DFT results

At the DFT-PBEsol level, a (0001)-oriented surface of EuCd₂As₂ in P3̄m1 (7.1 Å thick) shows a highest spin moment of any atom of 6.785 Bohr magnetons. At the DFT (LDA) level, a (001)-oriented surface of rutile chromium dioxide (5.8 Å thick) shows a highest spin moment of any atom of 2.518 Bohr magnetons. According to DFT (LDA), double perovskite Ba₂CoWO₆ has a highest spin moment of any atom of 2.569 Bohr magnetons. Measurements on it find an ordered moment of 2 μB (for Co, at 2 K, by neutron diffraction, on a powder). According to DFT (LDA), Al substituting for Ge in rhombohedral CsGeBr3 in R3m (1 in 7) has a highest spin moment of any atom of 0.299 Bohr magnetons. According to DFT (LDA), a 2D slab of CdCl2-type nickel iodide (2 monolayers) (remark: not the ground state) has a highest spin moment of any atom of 1.162 Bohr magnetons. At the vdW-DF-cx level, CsTiF₃ in Pm3̄m shows a highest spin moment of any atom of 1.724 Bohr magnetons. According to DFT-HSE06, a 2D slab of VCrCl₆ has a highest spin moment of any atom of 3.000 Bohr magnetons. According to DFT-PBE, CrAlO₂Cl₂ in Pmm2 has a highest spin moment of any atom of 3.064 Bohr magnetons.